Simulation summary

* hexagonal diamond Si (space group P63/mmc), +1% uniaxial strain along [1-100]: PW91 (remark: without LO-TO splitting) highest Γ-point phonon frequency 497 cm⁻¹ [lab value: unstrained Si (4-layer polytype, P63/mmc): highest zone-centre phonon = 516 cm⁻¹ (powder, Raman at room temperature)]
* rock-salt PbSe: revPBE theoretical bandgap 0.44 eV [lab value: band gap = 0.27 eV (powder, diffuse reflectance)]
* Ga2TeSe (space group P3m1, No. 156), [11-20] axis strained uniaxially by -1.6%: PBE+D3(BJ) (remark: doubtful: the gap is so narrow that the bands may be inverted) direction-averaged hole mass mh (harmonic mean) 0.118 m0
* W2MoCrN4 (space group P-3m1), -1% uniaxial strain along [0001]: r²SCAN (remark: doubtful) strain energy 2.015 meV atom⁻¹, applied uniaxial stress (σ > 0 for tension) -6.921 GPa
* B2 CoAl (space group Pm-3m), +1% biaxial strain in the (001) plane: GGA-PBEsol (remark: without LO-TO splitting) highest Γ-point phonon frequency 332 cm⁻¹
* YLuO3 (space group P3m1, No. 156): r²SCAN theoretical bandgap 4.79 eV
* RuTiSr2O6 (space group P4/mmm, No. 123), [100] axis strained uniaxially by +1.5%: GGA-PBE lattice parameter c 3.878 angstrom, volumetric mass density 5.653 g/cm^3, average nearest-neighbour interatomic distance 2.122 angstrom, shortest O nearest-neighbour distance 1.939 angstrom, distance from O to its farthest first-shell neighbor 2.014 angstrom, ⟨ε⊥⟩ -0.389 %
* Ru2O3 (space group R-3c): SCAN average DOS within approximately ±0.2 eV of the Fermi level 0.471 states/eV per atom
* Ge2Bi2SeTe4 (space group Cm): GGA-PBEsol lattice parameter along the a axis 13.45 angstrom, lattice constant b 6.041 angstrom, lattice parameter c 9.416 angstrom, volumetric mass density 7.004 g/cm^3, average nearest-neighbour interatomic distance 2.845 angstrom, ∠(a, c) of the conventional cell 134.4 deg
* zinc-blende AlSb, under uniaxial strain of -2.4% in the [110] direction, other dimensions fixed: GGA-PBEsol total (electronic + ionic) dielectric constant 12.9 [lab value: unstrained AlSb (F-43m): static permittivity = 12.04]
* Cu5Ca (space group F-43m, No. 216): GGA-PBEsol (remark: doubtful: the k-mesh, or the interpolation on it, may be too coarse) total DOS at the Fermi energy 0.572 states/eV per atom
* C3Si (space group P-4m2): r²SCAN formation enthalpy 0.38 eV per atom
* TiZrPb2O6 (space group Pmm2, No. 25), +1% equibiaxial strain in (010): LDA+U theoretical bandgap 2.35 eV
* PbMgSe2 (space group R-3m, No. 166): MACE-MPA-0 (machine-learned potential) G_VRH 26.74 GPa, Young's modulus E in the Hill approximation 68.47 GPa, single-crystal elastic constant C11 82.14 GPa, single-crystal elastic constant C12 34.42 GPa, single-crystal elastic constant C13 36.83 GPa, single-crystal elastic constant C33 87.26 GPa
* Au (space group Fm-3m), -0.8% uniaxial strain along [001]: GGA-PBEsol average DOS within approximately ±0.2 eV of the Fermi level 0.284 states/eV per atom, mean carrier speed at the Fermi energy 13.36 10⁵ m/s, strain energy 0.096 meV atom⁻¹, applied uniaxial stress (σ > 0 for tension) -0.231 GPa
* AlB3N4 (space group Imm2): LDA theoretical bandgap 2.74 eV
* Zr2Hf3N5 (space group R-3m, No. 166): GGA-PBEsol average DOS within approximately ±0.2 eV of the Fermi level 0.322 states/eV per atom
* Ti2CaBaO6 (space group P4/mmm, No. 123), [001] axis strained uniaxially by -1%: GGA-PBE volume 12.3 Å³ per atom
* AlMn2V (space group P42/mmc, No. 131): GGA-PBEsol (remark: doubtful: it includes the strain energy of another functional's geometry) formation enthalpy -0.28 eV per atom
* TiMo3Al2C2 (space group P3m1): MACE-MPA-0 (machine-learned potential) single-crystal elastic constant C44 110.2 GPa, isotropic Poisson ratio (VRH) 0.274, longitudinal sound speed in the polycrystalline material 7.099 km/s, transverse elastic wave velocity in the polycrystal 3.958 km/s, elastic-constant Debye temperature TD 553.7 K
* MoS2, atomically thin sheet, -0.8% in-plane uniaxial strain perpendicular to the shortest lattice vector: LDA (remark: without LO-TO splitting) highest Γ-point phonon frequency 478 cm⁻¹
* Ga4Sb3As (space group Cm, No. 8): PET-OMat-S (machine-learned potential) formation enthalpy -0.17 eV per atom
* Mo2Nb2Hf2C5 (space group Cm, No. 8), +1.6% equibiaxial strain in (001): r²SCAN volume 12.5 Å³ per atom
* SnTiPb2O6 (space group P4/mmm, No. 123): GGA-PBEsol (remark: doubtful) electron band mass 0.71 m0